NaLiLa2Ti4O12 (I4/mmm) by DFT (PBEsol) => calculated band gap 1.99 eV
GeSi2N4 (Pm) by DFT (PBEsol) => lattice constant a 7.739 Å, lattice constant b 2.966 Å, lattice constant c 7.768 Å
(11-20) L11 PtPd surface (R-3m), d_slab = 9.6 Å by DFT (PBEsol) => surface energy 2.19 J/m2
(001) B33 ZrNi surface (Cmcm), d_slab = 6.1 Å by SCAN => work function 3.92 eV
cubic Nb3Sn by LAK (remark: doubtful: the average over energy may be far from the value at the Fermi level itself, and can even change the other way) => density of states within about 0.4 eV of the Fermi level 1.071 states/eV per atom
TlInAl2Br8 (P-1) by rev-vdW-DF2 => lattice constant a 6.417 Å, lattice constant b 7.588 Å, lattice constant c 8.208 Å, density 4.724 g/cm³, mean distance to the nearest neighbour 2.635 Å, mean spacing of the layers 5.714 Å
(010) ordered In0.5Ga0.5N surface (Pmc21), d_slab = 17.5 Å by DFT (PBEsol) => electron affinity 4.69 eV
(10-10) Na2ThF6 surface (P-62m), d_slab = 5.2 Å by HSE06 hybrid DFT => calculated band gap 8.11 eV
(11-20) wurtzite ZnSe surface (P63mc), d_slab = 6.1 Å by DFT (PBEsol) (remark: doubtful: it includes the strain energy of another functional's geometry) => surface energy 0.46 J/m2; vs observed: ZnSe (F-43m): surface energy = 0.6 J/m² ((110) face, fracture energy, fracture experiments)
MgSiO3 (Pnma), (001) surface, 9.7 Å film by DFT (PBE) => ionization energy 6.67 eV
ScGaAl2N4 (Pm) by r2SCAN meta-GGA => mean distance from Al to its 4 nearest neighbours 1.926 Å
α′-Ag3In (Pm-3m), Cd substituting for In, 1 in 8 by DFT (PBEsol) => substitution energy -0.08 eV
(110) TaC surface (F-43m), d_slab = 15.3 Å by DFT (PBE) => work function 3.83 eV; vs observed: TaC (Fm-3m): work function = 3.7 eV (approximate, in vacuum)
(110) MgAgAs-type ScAuSn surface, d_slab = 4.6 Å by DFT-LDA => ionization energy 4.19 eV
beta-Li2SO4 (P21/c), (100) surface, 8.1 Å film by DFT (PBEsol) => calculated smallest direct gap 5.948 eV
CdBi2O6 (Pmn21) by MACE-MPA-0+D3(BJ) (machine-learned potential) => volume 14.6 Å³/atom; vs observed: CdBi2O6 (P321): volume = 13.93 Å³/atom (diffraction)
(100) Ti3MoN2 surface (Imm2), d_slab = 6.2 Å by DFT-LDA => density of states within about 0.2 eV of the Fermi level 0.771 states/eV per atom
(110) AuCdSb surface (F-43m), d_slab = 11.8 Å by DFT (PBEsol) (remark: doubtful: it includes the strain energy of another functional's geometry) => surface energy 0.63 J/m2
alpha-Al2O3, neutral O interstitial, in the oxygen-rich limit, using a cell of 40 atoms by DFT-LDA (remark: doubtful: it includes the strain energy of another functional's geometry) => formation energy 2.97 eV
LiMgCo12P8 (P-6m2) by PET-OMat-S (machine-learned potential) => volume 11.3 Å³/atom
HfZrTiN3 (C2), substitutional O impurity at the N site (site 2 of 3), substitution level 1/15 by r2SCAN meta-GGA => density of states within about 0.4 eV of the Fermi level 0.385 states/eV per atom
ZrO2, (100) film, about 10 Å thick, with S for the outermost O by r2SCAN meta-GGA => calculated band gap 1.69 eV
Bi4Se2S3Te (Cm) by PET-OMat-S+D3(BJ) (machine-learned potential) => formation energy -0.37 eV/atom
TiSn2S4Se2 (P-3m1), neutral vacant S site (next to 3 Sn), relative to the pure elements, supercell of 36 atoms by PET-OMat-S+D3(BJ) (machine-learned potential) => formation energy 2.13 eV
ZnSnPAs (R3m) by DFT (PBE) => volume 24.7 Å³/atom
ordered Mg0.5Zn0.5S (P-4m2) by DFT-LDA => volume 20.5 Å³/atom
Cs2TiPCl (P-6m2) by DFT (PBEsol) => volume 35.8 Å³/atom
SnSi2O6 (C2) by r2SCAN meta-GGA => calculated band gap 4.07 eV
NbWS2Se2 (P-6m2), substitutional Cl impurity at the Se site, x_Cl = 12.5% by rev-vdW-DF2 => density of states within about 0.4 eV of the Fermi level 0.300 states/eV per atom
(100) FeB-type TiSi surface, d_slab = 6.5 Å by DFT (PBEsol) (remark: doubtful) => density of states within about 0.2 eV of the Fermi level 0.605 states/eV per atom
hcp Mg (P63/mmc), neutral Mg interstitial, relative to the pure elements, supercell of 36 atoms by EAM (force field) => formation energy 2.33 eV
ordered Hf0.75Zr0.25Se2 (P-3m1), nanosheet, 1-layer by DFT-LDA => electron affinity 5.33 eV